| compound | symmetry | method | volume [Å³/atom] | observed |
|---|---|---|---|---|
| Sb2TeSe2 | Pnma | r²SCAN+D4 | 31.0 | Sb2TeSe2 (R3m): volume = 28.79 Å³/atom (diffraction) |
| LuGaO3 | P63cm | r²SCAN | 11.8 | - |
| ScSe | P-6m2 | r²SCAN | 20.7 | ScSe (Fm-3m): volume = 20.09 Å³/atom (diffraction) |
| Hf3Zr2C2 | P3m1 | r²SCAN | 17.4 | - |